Simulation summary

1. In2Fe2STe3 (space group P3m1): LDA (remark: doubtful: it includes the strain energy of another functional's geometry) ΔE_f 0.08 eV per atom
2. monoclinic Tl₄AsP₃S₈Se₈ (space group C2): HSE06 (remark: doubtful) conduction-band effective mass 0.29 m_0
3. B1 NbC, +0.8% (110) biaxial strain: r2SCAN mean atomic volume 11.4 Å³ per atom; vs measured: unstrained NbC (Fm-3m): volume = 11.16 Å³/atom (diffraction)
4. Ni7Pb (space group P-6m2): AM05 (remark: doubtful: it includes the strain energy of another functional's geometry) ΔE_f 0.16 eV per atom